DFT results

When bismuth selenide [P3̄m1] is calculated with HSE06+D3(BJ), the atomic volume is 27.9 Å³/atom. In the lab, Bi2Se3 (R-3m) shows a volume of 28.38 Å³/atom (diffraction). We ran HSE06 hybrid DFT on BiInSe₂ [R3m] (+1.5% uniaxial strain along [1-100], other dimensions held) and found that its electron effective mass is 0.27 m₀. We ran HSE06+D3 on C11H8BrN3O [P-1] (at 2 GPa) and found that its a is 5.665 angstrom, its unit-cell parameter b is 6.988 angstrom, its unit-cell edge length c is 13.02 angstrom, its D_calc is 2.004 g cm⁻³, its average nearest-neighbor distance ⟨d_NN⟩ is 1.176 angstrom and its shortest bond length from Br to its first coordination sphere is 1.877 angstrom. Measurements on C11H8BrN3O (P-1) find a = 5.84, b = 7.332, c = 13.336 Å (single crystal, 120 K, single-crystal X-ray diffraction, on the paper's own axes). We ran GAM on Ge₄SiC [P3m1] and found that its atomic volume is 19.8 Å³/atom. We ran SG4 on Zn₄Pd₃CuBa₂ [C222] (-1% uniaxial strain along [100]) and found that its electronic density of states near the Fermi level (within about 0.2 eV) is 0.483 states/eV per atom. When NiVO4 [Imma] (+2.4% biaxial strain in the (001) plane) is calculated with r2SCAN meta-GGA, the max. atomic spin moment m_s is 0.927 μB, the total energy per atom referenced to zero strain is 18.01 meV atom⁻¹ and the average in-plane stress (tensile positive) is 12.03 GPa. We ran HSE06 hybrid DFT on IrSnSSe₃ [Pm] and found that its electronic density of states near the Fermi level (within about 0.2 eV) is 0.307 states/eV per atom. When SnRbCsI₆ [P4₂/mmc] is calculated with HSE12 (remark: doubtful: it includes the strain energy of another functional's geometry), the energy relative to the ordered F4̄3m structure is -0.500 meV atom⁻¹. When LaY₃Ge₂Mo₂O₁₆ [C2] (-1.5% biaxial strain in the (010) plane) is calculated with SCAN, the computed smallest valence-to-conduction band gap at the same k-point is 2.580 eV. We ran HSE06 hybrid DFT on As₄N₆O [Pnnm] and found that its D_calc is 3.784 g cm⁻³, its average nearest-neighbor distance ⟨d_NN⟩ is 1.730 angstrom, its a is 6.401 angstrom, its unit-cell parameter b is 7.399 angstrom, its unit-cell edge length c is 7.407 angstrom and its mean distance d_avg of the 4 nearest atoms from the As site is 1.757 angstrom. When NiK₃O₂ [P4₂/mnm] is calculated with MGGAC (remark: doubtful: the average over energy may be far from the value at the Fermi level itself, and can even change the other way), the electronic density of states near the Fermi level (within about 0.4 eV) is 0.468 states/eV per atom. We ran vdW-DF on Zn₅Mg₂O₇ [Imm2] (Imm2 order with 29% unlike pairs) and found that its directionally averaged hole effective mass (harmonic mean) is 0.757 m₀. When fluorine [I4̄3m] is calculated with DFT-LDA, the electron effective mass is 1.29 m₀. When ordered NbReS₃.₅Te₀.₅ [Pm] is calculated with HSE06+D3(BJ), the computed E_gap is 1.04 eV. We ran r2SCAN meta-GGA on AlRh₃Gd₂ [R3̄m] and found that its C13 is 97.32 GPa, its C33 is 237.9 GPa, its C44 is 27.69 GPa, its max. atomic spin moment m_s is 7.070 μB, its polycrystalline Poisson's ratio ν (Hill average) is 0.339 and its speed of sound (longitudinal, polycrystalline) is 4.455 km s⁻¹. We ran r2SCAN meta-GGA on Ge₅SnSe₄Te₂ [Pmm2] and found that its electronic density of states near the Fermi level (within about 0.4 eV) is 0.296 states/eV per atom. When AlIrO₄ [Pmmm] (Pmmm order with 50% unlike pairs) is calculated with r2SCAN meta-GGA (remark: doubtful), the electronic density of states near the Fermi level (within about 0.4 eV) is 0.305 states/eV per atom, the max. atomic spin moment m_s is 0.502 μB and the energy relative to the ordered I41md structure is 56.65 meV atom⁻¹. When NiPdGe₂ [P2₁/m] is calculated with PET-MAD-S 1.6 (machine-learned potential), the atomic volume is 14.8 Å³/atom. When spinel Rh₂CuSe₄ is calculated with r2SCAN meta-GGA, the atomic volume is 19.6 Å³/atom. We ran r2SCAN meta-GGA on Ba3HfMn2O9 [P-3m1] (+1.5% shear strain between [0001] and [11-20]) and found that its magnetic moment is 0.00 μ_B/atom. We ran DFT (PBEsol) on BiInHg₂Sr [C2/m] and found that its formation energy is -0.38 eV per atom. When AgK₂Cl [Cmcm] is calculated with SevenNet-0 (machine-learned potential) (remark: doubtful: it relaxed to a cell whose proportions differ from the given one's by over 8%), the lowest optical-branch frequency at the BZ center (negative for an imaginary mode) is 34.80 1/cm. We ran r2SCAN+D3(BJ) on C₃₈H₂₂ [P2₁/c] (at 2 GPa) and found that its maximum distance from C to its first-shell neighbors is 1.428 angstrom and its volume change is -11.26 %. When PtRh₅ [Cmmm] is calculated with SevenNet-0 (machine-learned potential) (remark: without LO-TO splitting), the highest Γ-point phonon frequency is 205 1/cm.